Compound, Symmetry, Case, Theory, Remark, Result, experimental value
Sr3As4, "Fdd2, No. 43", -, r2SCAN+rVV10 and r2SCAN, -, "largest thickness-shear coupling k² 1.0 %; maximum clamped-film piezoelectric constant e31,f 0.15 C m⁻²; energy-harvesting figure of merit FOM_max 0.2 GPa", -
Pd3S, Cmcm, holes, r2SCAN with spin–orbit coupling, "The undoped crystal's own electrons and holes change the coefficient by 10 μV/K or more up to 10²¹ per cm³ at 300 K, up to 10²¹ at 600 K and up to 10²¹ at 900 K, and the second set's often at heavier doping and lower temperature too. Those values, of which some even have their sign reversed, hang on the overlap, and on giving electrons and holes the same relaxation time. r2SCAN can close a real gap. HSE06 gives these bands no gap", "S (600 K, doping 1e+18 cm⁻³) -6 μV K⁻¹; S (600 K, doping 1e+19 cm⁻³) -6 μV K⁻¹; S (600 K, doping 1e+20 cm⁻³) -5 μV K⁻¹; S (600 K, doping 1e+21 cm⁻³) 6 μV K⁻¹", -
Sr5Sn3, "I4/mcm, No. 140", -, r2SCAN, -, mean phonon frequency 91 cm⁻¹; equivalent Debye temperature for the first phonon frequency moment 174 K; maximum phonon gap 24 cm⁻¹; zero-point energy (ZPE) 16.9 meV per atom; constant-volume specific heat capacity at 298 K 0.247 J g⁻¹ K⁻¹, -
CuInSe2, "P3m1, No. 156", -, r2SCAN+rVV10, without LO-TO splitting, highest-frequency Γ mode without LO–TO splitting 235 cm⁻¹, CuInSe2 (I-42d): highest zone-centre phonon 212 cm⁻¹ (unpolarised far-infrared reflectivity)
La7GdO12, "I2_12_12_1, No. 24", at 600 K, r2SCAN, -, lattice thermal conductivity along the a axis 3.2 W/(m K); lattice thermal conductivity along the b axis 3.1 W/(m K); LTC along the c-axis 3.1 W/(m K), -
CsPdTe, "C2/m, No. 12", at 300 K, r2SCAN+rVV10, -, median velocity of phonons carrying heat along the worst-conducting direction 0.98 km s⁻¹; median lifetime of heat-carrying phonons along the direction of lowest thermal conductivity 11 ps, -
Ta2O5, Cmcm, -, r2SCAN, -, energy above the ground-state hull 79 meV per atom; cohesive energy (E_coh) 7.31 eV/atom; ρ_calc 7.47 g/cm^3; formation energy E_f calculated with spin–orbit coupling (SOC) -3.007 eV/atom, "Ta2O5 (phase not stated): density 8.2 g/cm³ (given as specific gravity), formation enthalpy -2090.9 kJ/mol, or -3.0958 eV/atom (298 K); Ta2O5 (rhombic): cohesive energy 7.1745 eV per atom (0 K)"
AgZnVO4, "I-4, No. 82", holes, HSE06 with spin–orbit coupling, "The holes are so heavy that they may hop rather than move in bands, which the calculation assumes", "S (900 K, doping 1e+18 cm⁻³) 885 μV K⁻¹; S (900 K, doping 1e+19 cm⁻³) 687 μV K⁻¹; S (900 K, doping 1e+20 cm⁻³) 488 μV K⁻¹; S (900 K, doping 1e+21 cm⁻³) 288 μV K⁻¹", -